DFT results

When LiTaW3Te2S6 (P63/mmc) is calculated with r2SCAN meta-GGA, the total magnetic moment per atom is 0.00 μB per atom.
We ran r²SCAN+rVV10 on SnTe2 (I4/mcm) and found that its surface energy weighted by Wulff facet area fractions is 0.29 J/m², its proportion of the equilibrium particle surface occupied by the dominant facet type is 48 %, its equilibrium crystal shape (ECS) flatness is 1.06, its elongation of the Wulff shape is 1, its particle sphericity from the Wulff construction is 0.96 and its energy of formation for a particle 5 nanometres in size is -0.035 eV/atom.
We ran r²SCAN+rVV10 on the 2H-AuAlO2(10-10) surface and found that its specific surface energy is 1.32 J/m².
We ran HSE06 hybrid DFT on V2O5 (Ama2) and found that its volume per atom is 18.1 Å^3/atom. In experiments on V2O5 (Pmmn), the volume is 12.91 Å³/atom (diffraction).
When o-HfO2 (Pca21) is calculated with r2SCAN meta-GGA, the single-particle level of the hole polaron measured from the VBM is 1.63 eV and the STH binding energy is 0.57 eV.
We ran r²SCAN+rVV10 on AgAlF6 (R-3) and found that its ΔH_f is -2.49 eV/atom.
When Si5S2 (P-4m2) is calculated with r²SCAN+D4, the incompressibility is 39 GPa.
We ran BEEF-vdW, on RPBE's structures on the (0001) surface of TiNb2S6 (P63/mcm) (slab: large) and found that its E_ads(H) from BEEF-vdW is 0.12 eV.